Computed values

| Crystal | Symmetry | Case | Functional | Theoretical maximum gap around the Fermi energy [eV] | Theoretical energy of the lowest unoccupied state relative to the highest occupied state [eV] | experimental value |
|---|---|---|---|---|---|---|
| CdSSeZn | P3m1 | neutral V_Se (site 1 of 4), simulation box of 48 atoms | DFT-HSE06 | 1.715 | 1.715 | Cd0.5Zn0.5S0.5Se0.5 (wurtzite, P63mc): band gap = 2.43 eV (film, 300 K, optical transmission) |
| AgAlO2 | I-42d | neutral Ag_i, simulation box of 32 atoms | BLYP+D3 | 0.548 | 0.000 | undoped AgAlO2 (orthorhombic β, Pna21): band gap = 2.95 eV |
| 21R-CSi | - | - | rSCAN | 2.243 | 2.243 | band gap = 2.85 eV (21R) |
| Pb7S5Se2 | R-3m | - | GW (G0W0@PBE) | 0.622 | 0.622 | - |
| stannite-type Cu2S4SnZn | - | - | HSE03 | 0.997 | 0.997 | - |
| InAl3PAs3 | Pmm2 | - | DFT-PBEsol | 1.168 | 1.168 | - |
| BrClGe | Pmn2_1 | - | DFT-HSE06 | 2.820 | 2.820 | - |
| AlMg2NaS4 | I-42m | In_Al, 1-in-8 replacement | DSH | 5.406 | 5.406 | - |